Simulation summary

[LDA+U] monoclinic CdNiCl₄ (C2/m): calculated band gap = 2.63 eV
[AM05] BaS (Fm-3m), on the lattice of PbS: calculated band gap = 1.60 eV [measured: unstrained BaS (phase not stated): band gap = 3.81 eV (2 K, indirect, X-Γ)]
[GGA-PBE] MgZn2O3 (Imm2), +3% biaxial strain in the (001) plane, other dimensions held: calculated band gap = 1.31 eV [measured: MgZn2O3 (alloy, P63mc): band gap = 3.99 eV (film, optical transmission)]
[GGA-PBE] WCrCuAl5 (P4/mmm): calculated band gap = 0.00 eV
[HSE06@PBE] trigonal ZrSSe (P3m1): calculated band gap = 1.27 eV [measured: ZrSSe (P-3m1): band gap = 1.46 eV (single crystal, n-type, approximate)]
[HSEsol] cubic TiSi₃Ge₄ (P4̄3m): calculated band gap = 1.11 eV
[rev-vdW-DF2] tetragonal Cu₂TlS₂ (I4/mmm): calculated band gap = 0.00 eV
[HSE] cubic Cs₂ReCl₆ (Fm3̄m): calculated band gap = 3.04 eV
[GGA-PBEsol] tetragonal ordered Mo₀.₅W₀.₅O₃ (P4mm) (remark: doubtful: the gap is so narrow that the bands may be crossed or inverted): calculated band gap = 0.10 eV
[AM05] cubic ZrO2 (Fm-3m): calculated band gap = 3.29 eV [measured: band gap = 5.8 eV (cubic fluorite, indirect)]
[r²SCAN] rhombohedral Ti₂Si₃C₅ (R3m), biaxially strained by +2.4% in the (0001) plane: calculated band gap = 1.30 eV
[optB86b-vdW] tetragonal Pt₂AlCu₉ (P4/mmm): calculated band gap = 0.00 eV
[LDA] orthorhombic Y₂AlSi₂ (Immm), uniaxial strain ∥ [010]: +3%: calculated band gap = 0.00 eV
[WC] hexagonal V₃S₄ (P6₃/m), uniaxial strain ∥ [112̄0]: +1.6%: calculated band gap = 0.00 eV
[r²SCAN] hexagonal CaAgGe (P6̄2m), biaxially strained by +0.5% in the (0001) plane: calculated band gap = 0.00 eV
[GGA-PBEsol] orthorhombic LaAlO₃ (Imma), under 2 GPa: calculated band gap = 3.72 eV [measured: LaAlO3 (amorphous) at ambient pressure: band gap = 5.6 eV]